Simulation summary

cubic indium nitride (110) surface, 12.5 Å film by DFT (PBE) → electron affinity 4.83 eV [experiment: InN (P63mc): electron affinity = 5.8 eV (approximate value)]
Ge4SSeTe2 (space group Pm), sheet, 2 layers by rev-vdW-DF2 (remark: doubtful) → electron affinity 4.38 eV
hexagonal gallium telluride, sheet, 1 layer by PBEsol+D3(BJ) → electron affinity 3.59 eV
indium monosulfide (InS), sheet by DFT (PBEsol) → electron affinity 3.83 eV
Sn2S3Se (space group Pm), sheet, 2 layers by PBE+D3(BJ) → electron affinity 5.22 eV
quartz (silica) (space group P3_121, trigonal), (0001) facet, 9.1 Å film by DFT-LDA → electron affinity 4.97 eV [experiment: SiO2 (amorphous): electron affinity = 0.9 eV (298 K)]
bct carbon (101) surface (space group I4/mmm, tetragonal), 4.3 Å film, hydrogen-capped by r2SCAN+D4 → electron affinity 0.57 eV
gallium selenide (GaSe), sheet by PBEsol+D3(BJ) → electron affinity 3.53 eV
beta-TaNO (space group P21/c), (001) surface, 7.7 Å film by HSE06@PBE → electron affinity 4.35 eV
SnSSe (space group P2_1/m, monoclinic), sheet, 2 layers by PBE+D3(BJ) → electron affinity 5.25 eV
ordered MoSe0.5S1.5 (space group Cm, monoclinic), sheet, 1 layer by DFT (PBE) (remark: doubtful) → electron affinity 3.84 eV
O3-sodium cobalt oxide (11-20) surface (space group R-3m, rhombohedral), 8.7 Å film by HSE06 hybrid DFT → electron affinity 2.37 eV
ordered Bi2S0.5Se2.5 (space group Pm, monoclinic), sheet, 2 layers by HSE06@PBE (remark: doubtful) → electron affinity 4.83 eV
InAlO3 (10-10) surface (space group P6_3/mmc, hexagonal), 11.3 Å film by HSE06 hybrid DFT → electron affinity 3.78 eV
rock-salt RbCl (space group Fm-3m), (001) surface, 9.8 Å film by DFT (PBEsol) → electron affinity 1.25 eV [experiment: RbCl (Fm-3m): electron affinity = 0.5 eV (film, photoelectric yield with synchrotron radiation)]
BiSbS3 (space group Pnma), sheet, 1 layer by RPBE+D3 → electron affinity 4.01 eV